DFT results

- CdSb (cadmium antimonide) (P63mc): DFT (PBEsol) (remark: doubtful: it includes the strain energy of another functional's geometry) energy difference ΔE with respect to the Pbca phase 212.1 meV per atom
- GeHf3O8 (C2): PET-OMat-S (machine-learned potential) B0 82 GPa
- NbVLiO4 (P4322): DFT-LDA (remark: not the ground state) maximum site-projected spin moment 2.174 Bohr magnetons
- Ga2Th (P6/mmm), +0.75% biaxial strain parallel to (0001): DFT-LDA volume per atom 21.3 Å³/atom; vs observed: unstrained Ga2Th (P6/mmm): volume 22.17 Å³/atom (diffraction)
- Hg4CdS5 (I-4m2), uniaxial strain ε = +4.5% along [110]: DFT (PBE) lattice parameter a 4.297 angstrom, length of lattice vector c 29.31 angstrom, volumetric mass density 6.610 g/cc, average nearest-neighbor distance ⟨dNN⟩ 2.598 angstrom, minimum first-shell distance around S 2.582 angstrom, longest S bond length in the first coordination shell 2.606 angstrom
- Co12Ta2P7 (P-6): SevenNet-0 (machine-learned potential) E_f -0.67 eV per atom
- GaInPSb (P3m1), +2.4% biaxial strain parallel to (0001): DFT-LDA (remark: without LO-TO splitting) highest phonon wavenumber at q = 0 (without LO–TO splitting) 329 cm-1
- WReS4 (P-6m2), at 2 GPa: rev-vdW-DF2 volume per atom 17.1 Å³/atom
- GaTe (gallium telluride), 2D form, biaxial in-plane strain ε = +1.6%: DFT-LDA hole effective mass mh* harmonically averaged over directions 1.709 m_0, strain energy Es 4.540 meV per atom, mean normal membrane stress (tension positive) 1.237 N/m
- PtCoRuSi6 (Imm2): DFT (PBE) E_f -0.41 eV per atom
- Sn2GeZnO4, sheet: DFT (PBEsol) (remark: doubtful) ionization potential 4.94 eV
- VBiNa2O6 (R3), with the lattice vectors of Na2BiNbO6: DFT (PBEsol) (remark: doubtful) me* 0.98 m_0
- NbTaCN (P4/mmm): DFT (PBE) density of states within about 0.2 eV of the Fermi energy 0.412 states/eV per atom, average electron speed at the Fermi level 8.167 10⁵ m/s
- Al2MnVB2 (Amm2): PET-OMat-S (machine-learned potential) Hill-averaged shear modulus GH 133.2 GPa, Hill-averaged Young's modulus 313.2 GPa
- In2Si3O9 (P63/mcm): HSE06@PBE theoretical electronic band gap 4.21 eV
- Zn5Pb2STe6 (R3m): DFT (PBE) volume per atom 32.1 Å³/atom
- Ruddlesden–Popper potassium tetrafluoronickelate(II), +3.38% shear deformation between [100] and [001]: SevenNet-l3i5 (machine-learned potential) strain energy Es 0.938 meV per atom, shear stress component 0.580 GPa
- ZrTiTe4 (P2/m): DFT (PBE) theoretical electronic band gap 0.00 eV
- TaTiPb2O6 (P4/mmm): DFT (PBE) volume per atom 13.2 Å³/atom
- Al4InSb5 (R3m): MACE-MPA-0 (machine-learned potential) (remark: without LO-TO splitting) highest phonon wavenumber at q = 0 (without LO–TO splitting) 289 cm-1
- Cr2MgTe4 (Fd-3m), at 5 GPa: DFT (PBE) theoretical electronic band gap 0.18 eV
- Zn2HgMgTe4 (P-4m2), uniaxial ε_[100] = -2.25%, ε⊥ = 0: DFT (PBE) frequency of the lowest Γ-point optical mode (negative values denote imaginary frequencies) 25.36 cm-1
- W3TaS7Se (P3m1), +3% biaxial strain parallel to (0001): revTPSS density of states within about 0.4 eV of the Fermi energy 0.179 states/eV per atom
- Ti4ZrHfN6 (C2/m), uniaxial strain ε = +2.4% along [001]: r2SCAN meta-GGA volume per atom 10.4 Å³/atom